DFT results

InTe (indium monotelluride) (R3m, #160), on the lattice of InSe by MS2 (remark: doubtful: the gap is so narrow that the bands may be crossed or inverted) -> calculated direct gap Eg,dir 1.255 eV [experimental value: unstrained InTe (tetragonal TlSe-type, I4/mcm): band gap = 0.4 eV (77 K, scanning tunnelling spectroscopy)]
In2SbI, sheet by vdW-DF-C09 -> calculated direct gap Eg,dir 1.147 eV
Al2GaInN4 (I-4, #82), at 7.5 GPa by PBE+D3 -> calculated direct gap Eg,dir 2.326 eV
wurtzite ZnO (P63mc) by revPBE -> calculated direct gap Eg,dir 0.794 eV [experimental value: band gap = 3.24 eV (powder, diffuse reflectance)]